Calculated properties

CaNi2Nb2O7 (space group I4/mmm, #139) by PBE+U -> cell volume per atom 12.6 Å³ per atom
K2BiNbO6 (space group Fm-3m) by DFT (PBEsol) -> cell volume per atom 13.5 Å³ per atom
CoNi2Si6 (space group P-3m1, #164), -0.75% biaxial strain in the (0001) plane by PET-MAD-S 1.6 (machine-learned potential) -> cell volume per atom 12.6 Å³ per atom
fcc Co, -2.4% biaxial strain in the (001) plane by EAM (force field) -> cell volume per atom 11.1 Å³ per atom; vs measured: unstrained Co (Fm-3m): volume = 11.13 Å³/atom (291 K, diffraction)